Calculated properties

| Formula | Symmetry | System | Functional | Remark | Result | experimental value |
|---|---|---|---|---|---|---|
| alpha-NbO2 | I41/a | +1% biaxial strain in the (001) plane | MACE-MPA-0 (machine-learned potential) | - | energy relative to the unstrained cell 2.100 meV/atom; mean in-plane stress, positive in tension 2.731 GPa | - |
| HfLa₂MgO₆ | No. 148 | - | evGW0@PBEsol | - | calculated smallest direct gap 8.181 eV | - |
| Mg₄MnSTe₄ | No. 82 | - | mBEEF | doubtful | hole mass (harmonic mean over directions) 0.668 m_e | - |
| ordered Si₀.₅Sn₀.₂₅Ge₀.₂₅ | No. 12 | - | MS1 | doubtful: a label or description may not fit the structure that was computed | volume 26 Å³/atom | - |
| CuNbO₃ | No. 14 | - | r²SCAN | - | volume 11 Å³/atom | CuNbO3 (C2/m): volume = 13.54 Å³/atom (diffraction) |
| Ag₂MgO₄Si | No. 82 | - | HSE | - | onset of strong absorption (10 per μm) 5.467 eV; reflectance at 589 nm 8.842 %; refractive index at 589 nm 1.846; extinction coefficient at 589 nm 0.000; refractive index at 193 nm 2.102; extinction coefficient at 193 nm 0.402 | - |
| Ga₂Ge₂NY₂ | No. 139 | pressurized to 2.5 GPa | GGA-PBEsol | - | calculated band gap 0.0 eV | - |
| carbon dioxide (CO₂) | No. 60 | - | DFT-LDA | - | lowest optical phonon at the zone centre (negative if imaginary) 26.06 cm⁻¹ | - |
| Co₅Ir₂ | No. 166 | - | PET-OMat-S (machine-learned potential) | - | lowest optical phonon at the zone centre (negative if imaginary) 48.15 cm⁻¹ | - |
| Sc2IrCu | Fm-3m | - | vdW-DF3-opt1 | - | density of states within about 0.2 eV of the Fermi level 0.598 states/eV per atom; mean Fermi velocity 4.881 10⁵ m/s; shear modulus (Hill average) 48.42 GPa; Young's modulus (Hill average) 130.1 GPa; elastic constant C11 181.2 GPa; elastic constant C12 117.0 GPa | - |
| HfPtSi | No. 189 | - | GGA-PBEsol | - | elastic constant C44 105.5 GPa; Poisson's ratio (Hill average) 0.307; longitudinal speed of sound in a polycrystal 4.823 km/s; transverse speed of sound in a polycrystal 2.545 km/s; elastic Debye temperature 337.4 K | - |
| PbGe3C2 | P3m1 | -0.75% biaxial strain in the (11-20) plane | r²SCAN | - | density of states within about 0.2 eV of the Fermi level 0.102 states/eV per atom; energy relative to the unstrained cell 1.407 meV/atom; mean in-plane stress, positive in tension -1.573 GPa | - |
| wurtz-stannite Cu₂FeS₄Si | - | spiral magnetic structure, 90° turn angle | GGA-PBEsol | - | net moment 0.0 μB/atom | - |
| Ge4SnS3Se2 | I4/mmm | at 1 GPa | r²SCAN | - | lattice constant a 3.927 Å; lattice constant c 28.05 Å; density 5.093 g/cm³; mean distance to the nearest neighbour 2.610 Å; mean distance from the Ge site to its 6 nearest neighbours 2.773 Å | - |
| Al₂GaGePtSc₃Sn | No. 46 | - | r²SCAN | - | density of states within about 0.4 eV of the Fermi level 0.434 states/eV per atom | - |
| Y4TiN5 | I4/m | - | PET-MAD-S 1.6 (machine-learned potential) | - | elastic constant C44 125.9 GPa; Poisson's ratio (Hill average) 0.188; longitudinal speed of sound in a polycrystal 7.597 km/s; transverse speed of sound in a polycrystal 4.709 km/s; elastic Debye temperature 646.5 K | - |
| hexagonal titanium diboride | - | +3.38% shear deformation between [11̄00] and [112̄0] | rVV10 | - | density of states within about 0.2 eV of the Fermi level 0.135 states/eV per atom; energy relative to the unstrained cell 8.840 meV/atom; shear stress 9.751 GPa | - |
| BaBi₄Pb₄S₂Sr₃ | No. 38 | - | r²SCAN | - | volume 37 Å³/atom | - |
| KNbSe₃ | No. 221 | - | r²SCAN | - | calculated band gap 0.0 eV | - |
| Ca2CoCuO4 | Cmmm | - | r²SCAN | doubtful: the gap is so narrow that the bands may be crossed or inverted | calculated band gap 0.1 eV | - |
| O₁₂Pb₂W₂Y₂Zn | No. 148 | - | PBE0 | - | calculated band gap 4.5 eV | - |
| WNi4 | I4/m | - | PET-OMat-S (machine-learned potential) | - | shear modulus (Hill average) 90.00 GPa; Young's modulus (Hill average) 237.9 GPa; elastic constant C11 313.4 GPa; elastic constant C12 156.9 GPa; elastic constant C13 189.8 GPa; elastic constant C33 300.5 GPa | WNi4 (alloy, Fm-3m): Young's modulus = 253 GPa (film, nanoindentation) |
| 3R-copper indium oxide | - | +4.5% shear deformation between [11̄00] and [112̄0] | PET-OMat-S (machine-learned potential) | - | energy relative to the unstrained cell 4.469 meV/atom; shear stress 2.204 GPa | - |
| Mn₅Ni₇ | No. 65 | - | GGA-PBEsol | doubtful | lowest optical phonon at the zone centre (negative if imaginary) 119.0 cm⁻¹ | - |
| rock-salt niobium nitride | - | - | LAK | - | calculated band gap 0.0 eV | band gap = 0 eV (δ, cubic, a metal, no gap) |
| C₆Ge₂Si₃Sn | No. 1 | - | GGA-PBEsol | - | energy of formation 0.5 eV/atom | - |
| CrN₄V₂W | No. 156 | ordered P3m1 structure with 14% unlike-atom pairs | r²SCAN | - | density 9.180 g/cm³; mean distance to the nearest neighbour 2.073 Å; lattice constant a 2.775 Å; lattice constant c 21.36 Å | - |
| Mg2LaSmCu4 | P-6m2 | -0.5% uniaxial strain along [0001] | HSE | - | net moment 0.8 μB/atom | - |
| Ni7AuIn4 | P-6m2 | - | SCAN | doubtful: the cell isn't fully relaxed | density of states within about 0.4 eV of the Fermi level 0.685 states/eV per atom | - |
| Bi₂FeTa₆ | No. 189 | fixed Zr₆FeBi₂ cell | GGA-PBEsol | - | density of states within about 0.2 eV of the Fermi level 1.169 states/eV per atom | - |
| GeMo₂Nb₄Si₃ | No. 38 | - | r2SCAN+D3(BJ) | - | density of states within about 0.4 eV of the Fermi level 0.578 states/eV per atom | - |
| Rb2BaCd2S4 | C2/m | on the lattice of Cs2BaCd2S4 | PBEsol+D3(BJ) | - | calculated band gap 1.6 eV | - |